Computed values

zinc-blende titanium carbide [F-43m, No. 216] by WC → mean atomic volume 13 A^3/atom; vs lab value: TiC (Fm-3m): volume = 10.13 Å³/atom (diffraction)
hexagonal gallium telluride by LDA → mean atomic volume 29 A^3/atom; vs lab value: GaTe (C2/m): volume = 29.94 Å³/atom (diffraction)
GaInSb2 [F-43m] by GGA-PBEsol → mean atomic volume 32 A^3/atom
ordered Sn0.75Si0.25 [R3m, No. 160] by GGA-PBEsol → mean atomic volume 31 A^3/atom
KLaO6Ti2 [Amm2, No. 38], [100] axis strained uniaxially by +1% by PET-OMAD-S (machine-learned potential) → mean atomic volume 12 A^3/atom
cubic perovskite cesium tin bromide, [110] axis strained uniaxially by +1% by GGA-PBE → mean atomic volume 41 A^3/atom
MoSeS [P-3m1] by PET-OMAD-S+D3(BJ) (machine-learned potential) → mean atomic volume 17 A^3/atom
CdMnSeTe [R3m, No. 160], AFM, alternating (0001) planes by GGA-PBEsol → mean atomic volume 29 A^3/atom
O6Pb3Se [P21/m, No. 11] by LDA → mean atomic volume 16 A^3/atom
CsNa3Se6 [Cm] by GGA-PBEsol → mean atomic volume 27 A^3/atom
F4FeMg [Cmmm, No. 65], [001] axis strained uniaxially by -1.5% by rSCAN → mean atomic volume 11 A^3/atom
Zr4Ta3N7 [C2/m] by PET-MAD-S 1.6 (machine-learned potential) → mean atomic volume 12 A^3/atom